DFT results

At the DFT-LDA level, InGa6P5As2 [R3m] (remark: doubtful: the gap is so narrow that the bands may be inverted) shows a hole mass (harmonic mean over directions) of 0.172 m_e. At the SevenNet-0 (machine-learned potential) level, Rh2O3(II)-type alumina shows a volume of 8.6 Å³ per atom. Measurements on Al2O3 (R-3c) find a volume of 8.50 Å³/atom (diffraction). According to PET-OMat-S (machine-learned potential), TlBiTe2 (thallium bismuth telluride) [R3m] has a volume of 36.8 Å³ per atom. According to TM, Be2 S1 Se1 [Cmmm] has a volume of 16.2 Å³ per atom. According to RS-DDH+SOC, Bi1 In1 S6 Sb2 [Cm] (at 8 GPa) has a calculated smallest direct gap of 0.651 eV. At the rVV10+SOC level, VS2 (vanadium disulfide) [R-3m] (on the lattice of TaS2) shows a net magnetic moment of 0.33 μB per atom. At the r2SCAN meta-GGA level, Al1 Nb1 [Cm] shows a resistivity at 300 K of 127.5 μΩ cm. According to PET-OMat-S (machine-learned potential), Ag2 Ge1 S1 Se2 [Cmc21] has a bulk modulus of 44 GPa. At the TM level, Ag2 I6 Te1 [R-3] shows a hole mass (harmonic mean over directions) of 0.801 m_e. According to PET-OMat-S+D3(BJ) (machine-learned potential), zinc silicate phase III (+1.5% shear strain between [001] and [010]) has an energy relative to the unstrained cell of 0.328 meV/atom and a shear stress of 0.549 GPa. According to LAK, Al1 Fe1 Ge1 [P4/nmm] (+2.25% shear strain between [110] and [001]) has a calculated band gap of 0.00 eV. According to PET-MAD-S 1.6 (machine-learned potential), Ag2 In1 Y1 [I4/mmm] has a volume of 21.0 Å³ per atom. Experiment gives Ag2 In1 Y1 (Fm-3m) a volume of 20.66 Å³/atom (diffraction). According to r2SCAN meta-GGA, Cr2 Sn1 [I4/mmm] has an elastic Debye temperature of 448.9 K. At the r2SCAN meta-GGA level, Mn1 Nb4 [I4/m] (remark: without LO-TO splitting) shows a highest zone-center phonon frequency of 254 cm⁻¹. According to r2SCAN+rVV10, Sn3Se4Te2 [P3m1] has a density of states within about 0.2 eV of the Fermi level of 0.164 states/eV per atom. At the DFT-LDA level, Ba2 O5 Sb2 [P21/c] shows a volume of 16.7 Å³ per atom. At the r2SCAN meta-GGA level, Al1 Co1 Mn2 [F-43m] (+1.5% shear strain between [110] and [001]) shows a mean distance to the nearest neighbour of 2.535 Å, a shortest distance from Co to its first shell of neighbours of 2.531 Å and a longest distance from Co to its first shell of neighbours of 2.584 Å. At the r2SCAN meta-GGA level, Ca1 Mg1 S2 [P4/mmm] (+2.4% biaxial strain in the (001) plane) shows a calculated smallest direct gap of 2.792 eV. At the r2SCAN meta-GGA level, Mg2 O4 Zr1 [Pbam] (remark: without LO-TO splitting) shows a highest zone-center phonon frequency of 725 cm⁻¹. At the DFT (PBEsol) level, Au4 V1 [I4/mmm] (-1.5% biaxial strain in the (001) plane) shows a density of states within about 0.2 eV of the Fermi level of 0.603 states/eV per atom, an energy relative to the unstrained cell of 3.164 meV/atom and a mean in-plane stress, positive in tension of -1.914 GPa. According to r2SCAN meta-GGA, C3 Nb1 Ti1 W1 [P3m1] has a lowest optical phonon at the zone centre (negative if imaginary) of 97.54 cm⁻¹. At the HSE06 hybrid DFT level, SnFe3Ge2 [P6/mmm] shows a calculated band gap of 0.00 eV. At the MACE-MPA-0 (machine-learned potential) level, RbK2Cu3AsP [R3m] shows a transverse speed of sound in a polycrystal of 1.662 km/s and an elastic Debye temperature of 187.8 K. At the PET-OMat-S (machine-learned potential) level, Lu2RhNi [P4/mmm] (remark: without LO-TO splitting) shows a highest zone-center phonon frequency of 154 cm⁻¹. According to DFT (PBEsol), SnPbGe4 [Imm2] (+2.25% shear strain between [010] and [100]) has a calculated band gap of 0.00 eV. According to DFT (PBEsol), Ca2BiBr [R-3m] (+1% uniaxial strain along [0001]) has a volume of 31.8 Å³ per atom. At the SCAN+rVV10 level, Ga3 In1 S1 Te3 [P3m1] (-2% biaxial strain in the (0001) plane) shows an energy relative to the unstrained cell of 5.561 meV/atom and a mean in-plane stress, positive in tension of -2.014 GPa. At the DFT (PBEsol) level, Ge1 N1 Ti2 [R-3m] (remark: doubtful: the average over energy may be far from the value at the Fermi level itself, and can even change the other way) shows a density of states within about 0.2 eV of the Fermi level of 0.620 states/eV per atom. At the DFT (PBEsol) level, Pb2SnS2Te [P3m1] shows a volume of 27.3 Å³ per atom. According to vdW-DF-C09, Ge2 I6 Mg1 [C2/m] has a mean electron effective mass of 0.50 electron masses. According to DFT (PBEsol), Ba2Li [I4/mcm] (on the lattice of Ba2Zn) has a mean distance to the nearest neighbour of 3.519 Å and a mean distance from the Li site to its 10 nearest neighbours of 3.566 Å. According to LDA+SOC, Al1 Br2 I1 [P-1] (at 2 GPa) has a calculated smallest direct gap of 2.798 eV.